DFT results

r2SCAN predicts that a neutral oxygen monovacancy (V(O)) (site 1 of 3) in Mg3ZnO4 (magnesium zinc oxide) [Imm2, #44] (pure-element reservoirs, 32-atom supercell) has a formation energy of 5.4 eV.
PBEsol predicts that the (101) face of intermetallic Pd5Ni [P4/mmm, #123] (5.3-Å-thick slab) has a work function of 5.1 eV.
r2SCAN gives a silicon dopant on an aluminum site (Si(Al)) (site 2 of 3) in intermetallic La2PtCu3Al4 [P-4m2, #115] (on 1 of 16 sublattice sites) a substitution energy of -0.2 eV.
r2SCAN predicts that F substituting for O in Bi3Se3O [P63/m] (1 in 4) has a lattice constant a of 8.687 Å, a lattice constant c of 6.123 Å, a mean distance from the doped site to its 3 nearest neighbours of 2.437 Å and a change in volume per atom of 0.084 %.
PBEsol gives a neutral indium monovacancy (V(In)) (site 1 of 3) in intermetallic SrPd6In6 [C2/m, #12] (pure-element reservoirs, 26-atom supercell) a formation energy of 0.6 eV.
TM predicts that the (100) surface of FeIr2Rh [I4/mmm] (5.7 Å film) has a density of states within about 0.2 eV of the Fermi level of 1.323 states/eV per atom, a spin polarisation near the Fermi level of -12.14 % and a largest spin moment on one atom of 3.049 μB.
HSE06 predicts that the (110) face of C2OSc8 [C2/m, #12] (5.6-Å-thick slab) has a density of states within about 0.2 eV of the Fermi level of 0.692 states/eV per atom.
PBEsol predicts that the (001) face of NaIn2I3 (sodium indium iodide) [Immm, #71] (14.3-Å-thick slab) has an ionization potential of 4.9 eV.
MACE-MPA-0 (machine-learned potential) predicts that the (001) face of Ni2PtF8 (nickel platinum fluoride) [C2/m, #12] (12.5-Å-thick slab) (remark: not the ground state) has a surface energy of 0.2 J/m2.
r2SCAN predicts that an arsenic dopant on an antimony site (As(Sb)) in Hf6GaSb2 (hafnium gallium antimonide) [P-62m, #189] (on 1 of 6 sublattice sites) has a density of states within about 0.4 eV of the Fermi level of 0.347 states/eV per atom.
PET-OMAD-S (machine-learned potential) gives As2BrClSr4 [P2/m, #10] a volume of 31 Å³/atom.
PBEsol predicts that a neutral Sb vacancy (next to 4 Al) in In3Al3As4Sb2 [Cm] (36-atom cell) has a computed gap between filled and empty levels of 0.000 eV.
PBEsol gives a (10-10) film of Mg3Y2Au4 (about 8 Å thick (on the ordered crystal's own axes), with Ag for the outermost Au) (remark: doubtful) a density of states within about 0.2 eV of the Fermi level of 0.559 states/eV per atom.
PBEsol predicts that Mo substituting for V (15-fold site) in V6Cr7 [R-3m] (1 in 24) has a density of states within about 0.4 eV of the Fermi level of 1.071 states/eV per atom.
r2SCAN+SOC predicts that the (11-20) face of intermetallic LaPdAuAg [R3m, #160] (4.6-Å-thick slab) (remark: doubtful) has a work function of 4.1 eV.
PBEsol predicts that the (11-20) face of MgLa2MnO6 (magnesium lanthanum manganese oxide) [R-3, #148] (5.5-Å-thick slab) has an ionization potential of 5.3 eV.
HISS gives a two-dimensional structure of CuC3NH4I [P-1, #2] (2-layer-thick film) an electron affinity of 3.1 eV.
PBEsol predicts that a gold dopant on a niobium site (Au(Nb)) in intermetallic NbCo2 [Fd-3m, #227] (on 1 of 8 sublattice sites) has a density of states within about 0.4 eV of the Fermi level of 1.461 states/eV per atom, a spin polarisation near the Fermi level of -10.30 % and a largest spin moment on one atom of 0.340 μB.
optB86b-vdW predicts that AsSbSnZn [Cc, #9] (remark: doubtful: it includes the strain energy of another functional's geometry) has a formation energy of -0.1 eV/atom.
r2SCAN gives a sulfur dopant on a tellurium site (S(Te)) in Cu2ZnAlTe4 (copper zinc aluminum telluride) [I-42m, #121] (on 1 of 16 sublattice sites) a substitution energy of -0.6 eV.
r2SCAN+SOC gives the (101) face of intermetallic TiNb2Ga4 [I4/mmm, #139] (8.4-Å-thick slab) a work function of 4.5 eV.
r2SCAN+SOC predicts that Cd10S2Se5Te3 [Pm, #6] (remark: doubtful: it includes the strain energy of another functional's geometry) has an energy of mixing from Cd5STe4 and Cd5SSe4 in the Cm structure of 8.569 meV/atom.
LDA predicts that Mg5S4Se [I4/mmm, #139] (remark: doubtful) has an electron effective mass of 0.32 m_e.
PBEsol gives Hf4GeSi [P4/mcc] a bulk modulus of 145 GPa.
HSE06 predicts that Bi6MoO12 (bismuth molybdenum oxide) [R-3, #148] has a lattice constant a of 10.47 Å and a lattice constant c of 9.342 Å.
MACE-MPA-0 (machine-learned potential) predicts that a neutral oxygen monovacancy (V(O)) (site 5 of 10) in Sc4HfTiO10 (scandium hafnium titanium oxide) [Cm, #8] (pure-element reservoirs, 48-atom supercell) has a formation energy of 5.1 eV.
r2SCAN+SOC predicts that the (11-20) face of intermetallic TiPd4Al3 [R-3m, #166] (4.3-Å-thick slab) has a density of states within about 0.2 eV of the Fermi level of 0.689 states/eV per atom.
r2SCAN gives Mg3MnSn2Br18 (magnesium manganese tin bromide) [P-1, #2] a density of 4.459 g/cm³, a mean distance to the nearest neighbour of 2.593 Å, a lattice constant a of 7.067 Å, a lattice constant b of 9.668 Å, a lattice constant c of 11.40 Å and a mean distance from Sn to its 6 nearest neighbours of 2.636 Å.
HSE06 gives the (0001) face of intermetallic Mg2PdAl [P63/mmc, #194] (12.9-Å-thick slab) (remark: doubtful: it includes the strain energy of another functional's geometry) a surface energy of 0.8 J/m2.
HSE06 gives a palladium dopant on a magnesium site (Pd(Mg)) in wolframite-type magnesium molybdate (on 1 of 4 sublattice sites) a computed widest gap near the Fermi level of 2.131 eV, a computed gap between filled and empty levels of 2.131 eV, a net spin moment of the cell of 2 μB and a largest spin moment on one atom of 1.373 μB. Experimentally, MgMoO4 (C2/m) has an optical gap of 4.97 eV (the energy at which the edge's Urbach tails converge, from 100 to 500 K, by optical absorption, on a single crystal).
HSE06 gives the (010) face of VTaO4 (vanadium tantalum oxide) [P21/c, #14] (9.4-Å-thick slab) a mean distance to the nearest neighbour of 1.910 Å, a distance between the film's outermost nuclei of 9.110 Å and a shortest distance between two atoms of 1.837 Å.
r2SCAN gives an aluminum dopant on a zinc site (Al(Zn)) in intermetallic SrMgZn [P-6m2, #187] (on 1 of 12 sublattice sites) a density of states within about 0.4 eV of the Fermi level of 0.705 states/eV per atom.